DFT results

Compound & Space group & Case & Functional & Remark & Result & experiment \\
\hline
ScHfAuZn intermetallic & P4mm, No. 99 & - & PET-OMAD-S (machine-learned potential) & - & elastic constant C44 65.28 GPa; Poisson's ratio (Hill average) 0.342; longitudinal speed of sound in a polycrystal 3.801 km/s; transverse speed of sound in a polycrystal 1.865 km/s; elastic Debye temperature 237.0 K & - \\
BrCl$_3$KRbTl$_2$ & Pm, No. 6 & - & LAK & - & computed smallest direct gap 3.963 eV & - \\
CdPb$_2$S$_2$Se & P$\bar{3}$m1, No. 164 & - & PBEsol & doubtful & static permittivity 86 & - \\
TiNb$_2$AlC$_2$ (titanium niobium aluminum carbide) & P6$_3$/mmc, No. 194 & - & PBEsol & - & energy of formation -0.7 eV per atom & - \\
Ti$_2$ZnGa$_5$ intermetallic & Cmmm, No. 65 & - & r2SCAN & - & elastic Debye temperature 449.3 K & - \\
hcp elemental iron & - & +1.5% (11$\bar{2}$0) biaxial strain, out-of-plane dimension fixed & EAM (force field) & - & energy relative to the unstrained cell 2.615 meV/atom; mean in-plane stress, positive in tension 2.116 GPa & - \\
BF$_4$H$_3$O & P$\bar{1}$, No. 2 & - & PET-OMAD-S+D3(BJ) (machine-learned potential) & without LO-TO splitting & top optical phonon 3085 cm⁻¹ & - \\
AgAlTe2 & Pmn21 & +1.6% biaxial strain in the (100) plane & r2SCAN & - & volume 32 Å³ per atom & unstrained AgAlTe2 (I-42d): volume 29.31 Å³/atom (diffraction) \\
L12 GeNi$_3$ & - & +1.6% axial strain along [111] at fixed cross-section & PBEsol & - & density of states within about 0.2 eV of the Fermi level 0.603 states/eV per atom; mean Fermi velocity 1.430 10⁵ m/s; energy relative to the unstrained cell 3.212 meV/atom; uniaxial stress, positive in tension 5.700 GPa & - \\
BrI$_2$La & Cmcm, No. 63 & - & LDA & - & hole mass (harmonic mean over directions) 0.636 m_e & - \\
CaRbCsBrI₃ & Imm2 & - & LDA & - & computed band gap 3.7 eV & - \\
TaS2 & R-3m & -2.4% biaxial strain in the (0001) plane & rVV10 & - & lowest optical phonon at the zone centre (negative if imaginary) 215.9 cm⁻¹ & - \\
S$_4$TeZn$_5$ & I$\bar{4}$m2, No. 119 & - & PBEsol+D3(BJ) & doubtful: it includes the strain energy of another functional's geometry & energy of formation -0.6 eV per atom & - \\
S$_4$Se$_4$Sn$_2$TaZr & C2/m, No. 12 & - & r²SCAN+rVV10 & - & computed band gap 0.0 eV & - \\
Ba$_4$BiBrTe$_2$ & I4/mmm, No. 139 & - & r2SCAN & - & volume 44 Å³ per atom & - \\
TiMoGe4 & Cmmm & - & r2SCAN & - & energy of formation -0.2 eV per atom & - \\
SrCaHf$_2$N$_4$ (strontium calcium hafnium nitride) & P4mm, No. 99 & biaxially strained by -0.8% in the (001) plane & PBEsol & without LO-TO splitting & top optical phonon 737 cm⁻¹ & - \\
HfNiSi4 & R-3m & on the lattice of TiNiSi4 & r2SCAN & - & resistivity from phonons at 300 K (in the basal plane) 34.48 μΩ cm; resistivity from phonons at 300 K (along c) 18.62 μΩ cm; electron-phonon coupling constant λ 0.315; electrons' mean free path at 300 K 9.551 nm & - \\
Bi$_2$Br$_2$CaCdS$_4$ & C2/m, No. 12 & - & r²SCAN+rVV10 & - & mean electron mass 0.41 electron masses & - \\
Ru$_2$PtAl$_3$ intermetallic & Cmmm, No. 65 & at a pressure of 1.5 GPa & SCAN & - & density of states within about 0.2 eV of the Fermi level 0.243 states/eV per atom & - \\
PdCu$_4$ intermetallic & I4/m, No. 87 & +1.5% axial strain in the [001] direction & MEAM (force field) & - & volume 12 Å³ per atom & unstrained PdCu4 (P42/m): volume 12.44 Å³/atom (diffraction) \\
Ba3In2O5Se & P4/mmm & - & r2SCAN & - & mean electron mass 0.22 electron masses & - \\
BaPbWO6 & P312 & - & HSE06 & - & computed band gap 2.6 eV & - \\
CuAlSn$_2$O$_6$ (copper aluminum tin oxide) & R3, No. 146 & at a pressure of 8 GPa & PET-OMat-S (machine-learned potential) & without LO-TO splitting & top optical phonon 667 cm⁻¹ & - \\
FInMoO$_4$ & C2/m, No. 12 & +3% axial strain in the [001] direction & r2SCAN & - & mean electronic relative permittivity 2.887; long-wavelength refractive index (mean over directions) 1.699 & - \\
BaSrMgMoO6 & F-43m & at 5 GPa & r2SCAN & - & static permittivity 23 & - \\
LaCuIn$_3$ intermetallic & I4mm, No. 107 & - & PET-MAD-S 1.6 (machine-learned potential) & - & bulk modulus 74 GPa & - \\
CsSnH & Ama2 & - & LDA & - & volume 31 Å³ per atom & - \\
BaMg$_2$O$_3$ (barium magnesium oxide) & Immm, No. 71 & at a pressure of 2 GPa & r2SCAN & - & computed smallest direct gap 4.091 eV & - \\
Ba2ZrSnO6 & P4/mmm & - & PBEsol & without LO-TO splitting & top optical phonon 714 cm⁻¹ & - \\
Ta5MoN6 & P-6 & - & PET-OMAD-S (machine-learned potential) & - & volume 11 Å³ per atom & - \\
HfZn$_7$ intermetallic & Fm$\bar{3}$m, No. 225 & - & r2SCAN & - & density 8.449 g/cm³; mean distance to the nearest neighbour 2.806 Å; lattice constant a 7.938 Å; mean distance from the Zn site to its 12 nearest neighbours 2.806 Å & - \\